Calculated properties

DFT (r2SCAN) run on CuHgInTe3 (space group Cm, monoclinic) finished: lattice constant a = 14.89 Å, lattice constant b = 4.483 Å, lattice constant c = 6.354 Å, density = 6.595 g/cm³, mean distance to the nearest neighbour = 2.658 Å, β of the conventional cell = 115.3 °
DFT-PBEsol run on hexagonal LiO (space group P63/mmc) finished: lattice constant a = 3.125 Å, lattice constant c = 7.558 Å, density = 2.383 g/cm³, mean distance to the nearest neighbour = 1.787 Å [lab value: a = 3.142, c = 7.65 Å (experimental geometry quoted from Föppl), density 2.31 g/cm³ (hexagonal, 298 K)]